{"formula": "RhOF", "sg": "P21/c", "case": "(100) surface", "xc": "DFT (r2SCAN)", "surface formation energy [J m-2]": 0.86}
{"formula": "NaTa3N5", "sg": "Cmcm", "case": "(010) surface", "xc": "DFT (PBE)", "surface formation energy [J m-2]": 0.84}
{"formula": "Ta3LaB2", "sg": "P6/mmm, No. 191", "xc": "r²SCAN+rVV10", "atomic volume [Å³/atom]": 16.6}
{"formula": "CuLaS2", "sg": "R-3m, No. 166", "xc": "hybrid DFT (HSE06)", "calculated minimum direct energy gap [eV]": 3.62}
{"formula": "Y2LaO3Br3", "sg": "C2/m, No. 12", "xc": "DD-r²SCANH with spin-orbit coupling", "calculated energy gap [eV]": 6.75}
{"formula": "NiTbSi3", "sg": "Cmmm, No. 65", "case": "(131)-oriented surface", "xc": "PET-MAD, on structures that it relaxed and DFT didn't", "remark": "on (131), nearest to Si", "E_ads(dissociated CO, adjacent fragments, MLIP//MLIP) [eV]": -1.44}
{"formula": "Ag4Dy3Ge4", "sg": "Immm, No. 71", "case": "(011)-oriented surface", "xc": "DFT (r2SCAN)", "surface formation energy [J m-2]": 1.22}
{"formula": "Cu3K2Se3", "sg": "P4/nmm, No. 129", "case": "(001)-oriented surface", "xc": "DFT (PBE)", "work function Φ [eV]": 1.63}
{"formula": "ZnRbCsO2", "sg": "C2/m, No. 12", "xc": "DFT (r2SCAN)", "atomic volume [Å³/atom]": 20.6}
{"formula": "TiN/HfO2(2.6 nm)/SiO2(0.4 nm) MOS structure whose oxygen plane contains 2 N", "xc": "PBE", "gate threshold voltage [V]": -0.0227, "common logarithm of the gate leakage current per unit area [A/cm²]": -4.23, "EWF [eV]": 4.18, "W_sep [J m-2]": 5.46}
{"formula": "polycrystalline Al containing 0.11% Ni (grain size 200 nm, Σ5(310) boundaries)", "xc": "PBE saddle and defect formation energies", "activation energy for host-metal diffusion in the solute-covered grain boundary [eV]": 1.07}
{"formula": "Mo6SnS8", "sg": "P2/m, No. 10", "xc": "DFT (r2SCAN)", "atomic volume [Å³/atom]": 17.6, "expt.": "Mo6SnS8 (R-3): volume = 18.43 Å³/atom (diffraction)"}
{"formula": "TiC-gated MOS stack of 2.9-nm-thick HfO2 on 0.4-nm-thick SiO2 incorporating 3 N at the oxygen plane, 4 Ga at the contact plane and 3 B at the second atomic plane", "xc": "LDA", "gate threshold voltage [V]": 0.477, "common logarithm of the gate leakage current per unit area [A/cm²]": -8.23, "channel sheet carrier density [10¹²/cm²]": 3.38, "EWF [eV]": 4.68, "W_sep [J m-2]": 5.17}
{"formula": "Gd3O4Br", "sg": "R-3m, No. 166", "xc": "BEEF-vdW, with faces that a learned potential relaxed and DFT didn't", "nanoparticle formation energy ΔE_f at a size of 5 nm, using slab models relaxed only with a machine-learned interatomic potential [eV/atom]": -3.127}
{"formula": "rhenium monosilicide", "sg": "P2_13, No. 198", "xc": "DFT (r2SCAN)", "formation enthalpy [eV/atom]": -0.28, "expt.": "formation enthalpy = -52.7 kJ/mol (298 K)"}
{"formula": "Th2PdN2", "sg": "I4/mmm, No. 139", "xc": "DFT (r2SCAN)", "magnetic moment per atom [μ_B/atom]": 0.00}